acanthite Ag2S: calculated and measured properties

Volume
- calculated, DFT (LDA): 17.69 Å³/atom
- calculated, DFT-PBEsol: 18.53 Å³/atom
- expt.: 18.90 Å³/atom (diffraction)
- expt.: 18.93 Å³/atom (diffraction)